Simulation summary

compound & symmetry & functional & average volume per atom [Å³/atom] & lab value \\
\hline
HoCuZn$_2$O$_4$ & P$\bar{3}$m1 & r2SCAN & 13.3 & - \\
SiPoO$_4$ & I4$_1$/amd & r2SCAN & 12.4 & - \\
BiCu$_2$SbS$_4$ & Pm & r2SCAN+D4 & 20.8 & - \\
Re$_3$As$_7$ & Im$\bar{3}$m & r2SCAN+rVV10 & 16.8 & volume = 16.54 Å³/atom (diffraction) \\
BiPS$_4$ & Ibca & r2SCAN+rVV10 & 23.9 & volume = 24.13 Å³/atom (diffraction) \\
AgPH$_2$S & P$\bar{4}$ & r2SCANh & 19.3 & - \\
Ac$_3$MgIr & R3m & PBEsol & 32.3 & - \\
C14 YMg2 & P63/mmc & r2SCAN & 26.0 & volume = 25.47 Å³/atom (diffraction) \\